At the r²SCAN level, cubic perovskite NbCaO3 (Pm-3m) shows a ΔHf of -3.0 eV atom⁻¹.

According to revTPSS, PdCa2Si (P2_1/m) has a ΔHf of -0.6 eV atom⁻¹.

According to r²SCAN, TaAl5La3O14 (C2) has a ΔHf of -3.4 eV atom⁻¹.

According to r²SCAN, Sc2RbF7 (Cmmm) has a ΔHf of -4.1 eV atom⁻¹.

At the r²SCAN level, V2LiN3 (P6_3/mcm) shows a ΔHf of -1.1 eV atom⁻¹.

At the HSE06 level, LiKSi2O5 (P2_1) shows a ΔHf of -2.7 eV atom⁻¹.

At the r²SCAN level, Sn4S5 (C2/m) shows a ΔHf of -0.5 eV atom⁻¹.

At the r2SCAN+rVV10 level, CuNb2S4 (P3m1) shows a ΔHf of -1.1 eV atom⁻¹.

According to r²SCAN, Ti5Sn (P21/m) has a ΔHf of -0.2 eV atom⁻¹.

At the r²SCAN level, Co2Y13 (C2/m) shows a ΔHf of 0.0 eV atom⁻¹.

At the r²SCAN level, Mn2Ca2C3 (C2/m) shows a ΔHf of -0.1 eV atom⁻¹.

At the r²SCAN level, ZnMnS2 (P3m1) shows a ΔHf of -1.0 eV atom⁻¹.

At the r²SCAN level, Cs3OCl (Pnma) shows a ΔHf of -1.6 eV atom⁻¹.

At the r²SCAN level, Al5Co (I4/mcm) shows a ΔHf of -0.2 eV atom⁻¹.

At the r²SCAN level, Bi4Au3Sm3 (I-43d) shows a ΔHf of -0.8 eV atom⁻¹.

At the r²SCAN level, Co2Fe8Ge (C2/m) shows a ΔHf of -0.1 eV atom⁻¹.

At the r²SCAN level, GaNiDy3Se7 (P6_3) shows a ΔHf of -1.6 eV atom⁻¹.

At the r2SCAN+rVV10 level, SbAsSe3 (Pnma) shows a ΔHf of -0.2 eV atom⁻¹.

At the r²SCAN level, tetragonal perovskite TaNaO3 shows a ΔHf of -2.9 eV atom⁻¹. In experiments on TaNaO3 (orthorhombic perovskite, Pnma), the formation enthalpy is -2.856 eV/atom (powder, 298 K, oxide melt solution calorimetry with thermochemical cycle).

According to r²SCAN, Rh3NdB2 (P6/mmm) has a ΔHf of -0.7 eV atom⁻¹.

At the r²SCAN level, GaHf2Si (Amm2) shows a ΔHf of -0.7 eV atom⁻¹.

At the r2SCAN+U level, MnRb3O3 (P2_1/c) shows a ΔHf of -1.7 eV atom⁻¹.

At the r2SCAN+rVV10 level, InBiTe (R-3m) shows a ΔHf of -0.3 eV atom⁻¹.

According to PBEsol, V7Ti (R-3m) has a ΔHf of 0.0 eV atom⁻¹.

According to r²SCAN, MgBa2C6O6N6 (R-3) has a ΔHf of -1.3 eV atom⁻¹.

According to r²SCAN, V5Li3O8 (R-3m) has a ΔHf of -2.5 eV atom⁻¹.

According to r²SCAN, Zn2CdZr2 (P4/mbm) has a ΔHf of -0.3 eV atom⁻¹.

According to PBE0, GaScO3 (C2/m) has a ΔHf of -2.9 eV atom⁻¹.

According to r²SCAN, Fe6Ge2B (P-62m) has a ΔHf of -0.1 eV atom⁻¹.

According to r²SCAN, CrVO4-type InPO4 has a ΔHf of -2.3 eV atom⁻¹.

According to r²SCAN, h-RuHfP has a ΔHf of -1.2 eV atom⁻¹.

According to r2SCAN+U, Ca6FeRh3O12 (R32) has a ΔHf of -2.3 eV atom⁻¹.